Crystal  Space group  System  Method  Remark  Result  measured
ordered Hf0.25Zr0.75Br2  R3m  -  SevenNet-0+D3(BJ) (machine-learned potential)  -  compression modulus 25 GPa  -
CsTiO6Br  P312  lattice parameters set to CsTiO6I values  GW (G₀W₀@PBE)  -  computed minimum direct band gap 2.729 eV  -
Cs3Rb3Zn2HgTe3  Imm2  -  r²SCAN  -  cell volume per atom 42.8 Å³ per atom  -
Ag2ScF5  Immm  at 1.5 GPa  PBEsol  -  lowest zone-center optical phonon frequency (negative if imaginary) 59.24 cm⁻¹; direction-averaged optical dielectric constant 3.200; directionally averaged long-wavelength refractive index 1.789  -
Au2HgSnTeSe3  Cm  -  HSE06  doubtful  computed minimum direct band gap 0.229 eV  -
MoCu2  I4/mmm  -  PBEsol  without LO-TO splitting  highest Γ-point phonon frequency 236 cm⁻¹  -
Sr5MgN2Sb2  I4/mmm  -  HSE06  -  electron effective mass 0.14 m_0  -
mazorite (Ba3P2O8)  -  -  r²SCAN  -  unit-cell edge length a 5.613 Å; lattice parameter c 21.06 Å; density 5.218 g/cm³; avg. NN distance rNN 1.808 Å; minimum first-shell distance around P 1.537 Å; longest P–X distance (X = first-shell neighbor) 1.552 Å  a = 5.604 Å (single crystal, single-crystal diffraction), density = 5.25 g/cm³
BeCdPo2  Pmn21  -  PBEsol  doubtful: the gap is so narrow that the bands may be inverted  electron effective mass 0.03 m_0  -
Cu2CdSiS4  Pmn21  under 7.5 GPa pressure  r²SCAN  -  unit-cell edge length a 7.428 Å; unit-cell edge length b 6.237 Å; lattice parameter c 6.107 Å; density 4.646 g/cm³; avg. NN distance rNN 2.183 Å; minimum first-shell distance around Cd 2.475 Å  Cu2CdSiS4 (Pmn21): a = 7.6, b = 6.48, c = 6.25 Å (diffraction, on the paper's own axes); Cu2CdSiS4 (orthorhombic, Pmn21) at ambient pressure: density = 4.27 g/cm³ (X-ray density)
CuSi  Immm  -  AM05  without LO-TO splitting  highest Γ-point phonon frequency 440 cm⁻¹  -
La3In2Ga  P-3m1  -  PBEsol  -  cell volume per atom 28.2 Å³ per atom  -
NbPd5Zn  P4/mmm  -  r²SCAN  -  bulk resistivity at room temperature 7.8 uOhm cm  -
niobium(II) oxide  Pm-3m  -1% [111] uniaxial strain  OFR2  -  cell volume per atom 12.3 Å³ per atom  unstrained NbO (Pm-3m): volume = 12.44 Å³/atom (diffraction)
TaMoGa  I4mm  -  PBEsol  -  elastic tensor component C13 135.4 GPa; elastic tensor component C33 357.1 GPa; elastic tensor component C44 100.2 GPa; direction-averaged Drude plasma frequency 3.133 eV; free-carrier plasma energy in the ab plane 2.875 eV; ħω_p,c 3.595 eV  -
B2Al4P5As  P3m1  -  HSE06  -  computed minimum direct band gap 1.502 eV  -
Pt2AuCu  P4/mmm  -  PET-OMat-S (machine-learned potential)  without LO-TO splitting  highest Γ-point phonon frequency 179 cm⁻¹  -
ordered AgCdI2.5Cl0.5  Cm  -  HSE06  -  computed band-gap energy 2.77 eV  -
InGaN2  R3m  at 16 GPa  SCAN  -  computed band-gap energy 0.72 eV  In0.5Ga0.5N (alloy, wurtzite, P63mc): band gap = 1.75 eV (film, 295 K, optical absorption)
ordered TlGaSe1.5Te0.5  R3m  -  LDA  -  cell volume per atom 27.8 Å³ per atom  -
HgYAuGa  F-43m  lattice parameters set to MgYAuGa values  r²SCAN  without LO-TO splitting  highest Γ-point phonon frequency 163 cm⁻¹  -
SrHN  I4mm  -  r2SCANh  -  cell volume per atom 14.3 Å³ per atom  -
CsTlZrF6  P312  -  HSE06+BSE  -  binding energy Eb of the lowest-energy direct exciton 1.910 eV; energy of the lowest optically active exciton 4.473 eV; real part of the complex refractive index at 589 nm with excitonic effects 1.626  -
ZrP2O6F2  P-3m1  -  SevenNet-0+D3(BJ) (machine-learned potential)  -  E_f -2.75 eV per atom  -
Si2CN4  Aea2  (001)-plane biaxial strain: +0.5%  GFN1-xTB (tight binding)  -  energy difference ΔE with respect to the unstrained lattice 0.728 meV per atom; mean biaxial stress (tension positive) 1.618 GPa  -
NiAs-type titanium(II) sulfide  -  -3.6% uniaxial deformation along [1-100], cell otherwise fixed  vdW-DF2  without LO-TO splitting  highest Γ-point phonon frequency 319 cm⁻¹  -
hexagonal Al4SiC4  -  (0001)-plane biaxial strain: +0.75%  r²SCAN  -  lowest zone-center optical phonon frequency (negative if imaginary) 84.68 cm⁻¹  -
beta-Si3N4  P63/m  +1.12% shear strain between [0001] and [1-100]  r2SCAN+D3(BJ)  -  direction-averaged optical dielectric constant 4.005; directionally averaged long-wavelength refractive index 2.001  unstrained Si3N4 (P63/m): electronic permittivity = 4; unstrained Si3N4 (β, P63/m): refractive index = 2.05 (at 589 nm, in the basal plane)
γ-indium(II) selenide  R3m  -  SOGGA11-X  -  computed minimum direct band gap 2.541 eV  smallest direct gap = 1.35 eV (rhombohedral)
TiCrN2  C2/m  -  PBEsol  -  density of electronic states g(E) within roughly 0.4 eV on either side of the Fermi level 0.413 states/eV per atom; spin polarisation near the Fermi level -3.27 %; maximum spin magnetic moment on a single atom 1.999 μB  -
TiZrGe  Pmm2  -  PBEsol+SOC  -  density of electronic states g(E) within roughly 0.2 eV on either side of the Fermi level 0.829 states/eV per atom  -
wurtz-stannite Ag2CdSiS4  -  (010)-plane biaxial strain: -2.4%  r2SCAN+D3(BJ)+SOC  -  computed minimum direct band gap 1.540 eV  unstrained Ag2CdSiS4 (Pmn21): band gap = 2.56 eV (powder, diffuse reflectance)